1. NaHf2N3 in P-3m1: DFT-PBEsol shear modulus (Hill average) 91.62 GPa, Young's modulus (Hill average) 226.6 GPa, elastic constant C11 388.6 GPa, elastic constant C12 108.2 GPa, elastic constant C13 40.66 GPa
2. Cs2MnF4 in I4/mmm: OFR2 largest spin moment on one atom 4.538 μB
3. SbNO in I2_12_12_1, no. 24: DFT-r2SCAN electron effective mass 0.45 electron masses
4. Li14Mn2O9 in P-3, no. 147, biaxially strained by +3% in the (0001) plane: DFT-HSE06 strain normal to the (0001) plane -2.118 %
5. BaSrCu2O8 in P1: DFT-r2SCAN (remark: doubtful) hole mass (harmonic mean over directions) 2.815 m_e
6. PdHF6 in C2/m, no. 12, biaxially strained by +1.5% in the (001) plane: r2SCAN+D3(BJ) (remark: doubtful) lattice constant a 5.021 Å, lattice constant b 8.316 Å
7. GeBi2Sb2Te7 in P-3m1, no. 164, uniaxial strain ε = -2.25% along [11-20]: rev-vdW-DF2 lattice constant a 4.337 Å, lattice constant c 24.07 Å, density 6.992 g/cm³, mean distance to the nearest neighbour 3.046 Å, shortest distance from Bi to its first shell of neighbours 3.064 Å, longest distance from Bi to its first shell of neighbours 3.251 Å
8. Pb2GeHgTe4 in Cmmm: DFT-r2SCAN density 7.902 g/cm³, mean distance to the nearest neighbour 3.098 Å, lattice constant a 8.843 Å, lattice constant b 12.78 Å, lattice constant c 4.457 Å, mean distance from the Ge site to its 6 nearest neighbours 3.080 Å
9. PdIn3 in Pmmn, no. 59, at the lattice parameters of PdSn3: DFT-r2SCAN mean distance to the nearest neighbour 2.785 Å, mean distance from the In site to its first shell of neighbours 3.146 Å
10. Ga2SiGeO6 in P31m, at 6 GPa: DFT-HSE06 calculated band gap 5.08 eV
11. CaAuCdGe2 in I-4m2, no. 119: DFT-r2SCAN volume 21.3 Å³ per atom
12. Ti2GaC MAX phase, uniaxial strain ε = -1.2% along [0001]: DFT (LDA) density of states within about 0.2 eV of the Fermi level 0.356 states/eV per atom
13. Zn2V2Se3S3 in Pm: DFT (LDA) magnetic moment 0.20 μB per atom
14. Hf2Ti7C6 in P1: DFT-PBEsol density of states within about 0.4 eV of the Fermi level 0.556 states/eV per atom
15. Ni3GeS4 in Pc: DFT (LDA) calculated band gap 0.00 eV
16. CuSnO2 in C2/m, no. 12: r2SCAN+D3(BJ) magnetic moment 0.00 μB per atom
17. Hf8V in I4/mmm, no. 139, at the lattice parameters of Nb8V: DFT-r2SCAN density of states within about 0.2 eV of the Fermi level 1.333 states/eV per atom
18. strontium fluoride in P4/nmm, no. 129: DFT-PBEsol bulk modulus 66 GPa; vs measured: SrF2 (fluorite, Fm-3m): bulk modulus = 71.37 GPa (298 K, adiabatic, ultrasonic pulse)
19. Rh3Ni3Ru2Al8 in P4/mmm: HSEsol volume 12.4 Å³ per atom
20. TiMnRuAl in F-43m, no. 216, ferromagnetic alignment: mBEEF largest spin moment on one atom 2.769 μB
21. C12H9NOS2 in P2_1/c, no. 14: r2SCAN+rVV10 hole mass (harmonic mean over directions) 1.866 m_e
22. IrMn8 in I4/mmm: DFT-r2SCAN (remark: not the ground state; doubtful) volume 10.9 Å³ per atom
23. LiMgLa2Ru2Si4 in C222, no. 21: DFT-PBEsol volume 17.9 Å³ per atom
24. PbSnTe2 in P4/mmm, no. 123: DFT-r2SCAN volume 33.7 Å³ per atom
25. C24H16S2 in P2_1/c, no. 14, pressure: 2 GPa: rVV10 volume 8.7 Å³ per atom; vs measured: C24H16S2 (P21/c) at ambient pressure: volume = 10.14 Å³/atom (293 K, diffraction)
26. AuLi4 in I4/m: r2SCAN+SOC volume 15.8 Å³ per atom
27. tetragonal scheelite BiVO4 in I41/a, +0.8% biaxial strain in the (001) plane: DFT-HSE06 calculated band gap 3.42 eV
28. W2Mo2Se3Te5 in P3m1: rev-vdW-DF2 lattice constant a 3.448 Å, lattice constant c 27.36 Å, density 8.457 g/cm³, mean distance to the nearest neighbour 2.644 Å
29. keatite (silica) in P4_32_12, no. 96, uniaxial strain ε = -1.5% along [110]: DFT-PBEsol lattice constant a 7.493 Å, lattice constant c 9.239 Å, density 2.308 g/cm³, mean distance to the nearest neighbour 1.615 Å, shortest distance from O to its first shell of neighbours 1.609 Å, longest distance from O to its first shell of neighbours 1.624 Å; vs measured: unstrained SiO2 (keatite, P41212): a = 7.46, c = 8.61 Å; unstrained SiO2 (phase not stated): density = 2.65 g/cm³ (crystalline)
30. C2CdN2Se2 in P21/c: DD-RSH-CAM calculated band gap 4.74 eV
31. Hf5Ta in P-62m, no. 189: DFT-PBEsol formation energy 0.09 eV per atom
32. CaAg2Ge2 in I4/mmm, no. 139, biaxially strained by +4.5% in the (001) plane: HSE03 density of states within about 0.2 eV of the Fermi level 0.286 states/eV per atom